Li2BC in P-6m2, No. 187 was studied in r2SCAN+rVV10, where its energy of formation equals -0.32 eV per atom.

Pb2WO5 in C2/c, No. 15 was studied in r2SCAN, where its volume equals 14.7 Å³ per atom.

Li6NiZn2Si3 in Imm2 was studied in r2SCAN, where its density equals 3.34 g/cm³, its energy above competing phases equals 78 meV/atom, its cohesive energy equals 2.86 eV/atom and its states at Fermi level equals 0.24 per eV per atom.

ThOs3C in Pm-3m was studied in PBEsol, where its resistivity at 300 K equals 13.2 μΩ cm.

Within r2SCAN+U, wolframite-type NiMoO4 in P2/c is found to have a net moment of 0.00 μB per atom.

CaMgAsH in P3m1, No. 156 was studied in r2SCAN, where its static permittivity equals 16.6.

K2ZnSnSe4 in I-42m was studied in r2SCAN, where its electronic permittivity by r2SCAN equals 5.27.

MgCoGe in Pnma was studied in r2SCAN, where its energy of formation equals -0.19 eV per atom.

α-Li7VN4 was studied in evGW0, where its calculated band gap equals 4.29 eV.

Within HSE06, Sb2S3 in Pnma, No. 62 is found to have a calculated least direct gap of 1.82 eV and a calculated band gap with spin-orbit coupling of 1.69 eV. As measured, Sb2S3 (orthorhombic stibnite, Pnma) has a band gap of 1.7 eV (single crystal, optical absorption).

Within a learned potential, at 300 K with vibrations, on a structure that the potential relaxed and DFT didn't, Cu3Sn in Pmmn, No. 59 is found to have a volume at 300 K with vibrations by a learned potential of 14.24 Å³ per atom. Measurements on it find a volume of 14.05 Å³/atom (diffraction).

Within r2SCAN+rVV10, Ga4SnTeSe3 in Pa-3, No. 205 is found to have a density of 5.29 g/cm³, an energy above competing phases of 64 meV/atom and a cohesive energy of 3.39 eV/atom.

Within r2SCAN, Sr2CaPd3P3 in P-62m is found to have a net moment of 0.00 μB per atom.

Within HSE06+D3, TlSe in I4/mcm, No. 140 is found to have a volume of 26.9 Å³ per atom. In experiments on it, the volume is 28.02 Å³/atom (diffraction).

InNbS2 in P-6m2, No. 187 was studied in phonons alone in r2SCAN, at 300 K, where its mean free path of electrons at 300 K in r2SCAN equals 5.4 nm.

Ba2ZnH6 in Fm-3m, No. 225 was studied in LDA, where its density equals 5.02 g/cm³.